Computed values

At the PBE level, BaSr2Ti3O9 (space group P-3m1) shows a hole mass (harmonic mean over directions) of 1.177 m_e. At the SevenNet-0 (machine-learned potential) level, FeNi3 (space group R-3m) shows a volume of 10.9 Å³ per atom. Measurements on FeNi3 (Pm-3m) find a volume of 11.14 Å³/atom (diffraction).